| Compound | Symmetry | Case | Method | Volume per atom [Å3/atom] | lab value |
|---|---|---|---|---|---|
| cubic Ga3AlSb4 | P-43m | 4 GPa | PBEsol | 27 | - |
| monoclinic Sr2ZrTiO6 | C2/m | - | PBEsol | 13 | - |
| monoclinic B2S2Te9 | C2 | - | HSE06+D3(BJ) | 27 | - |
| tetragonal SrZn2PtGe | I4mm | - | PET-OMat-S (machine-learned potential) | 21 | - |
| Cu3Sn | P63/mmc | +1% biaxial strain in the (0001) plane | r²SCAN+SOC | 14 | unstrained Cu3Sn (Cmcm): volume = 14.27 Å³/atom (293 K, diffraction) |
| TiSiCSn | R3m | - | PBEsol | 17 | - |
| tetragonal Sr2BaAl | P4mm | - | r²SCAN+SOC | 46 | - |
| hexagonal SrZnGa4 | P6/mmm | - | PET-OMAD-S (machine-learned potential) | 20 | - |
| monoclinic PbSi4O9 | C2 | - | r2SCAN | 11 | - |
| orthorhombic VNb2 | Cmmm | - | PBEsol | 16 | - |
| 2H-CuGaO2 | P63/mmc | - | PBEsol | 11 | CuGaO2 (R-3m): volume = 11.32 Å³/atom (diffraction) |
| tetragonal B5N2P2As | I-4m2 | - | r2SCAN | 10 | - |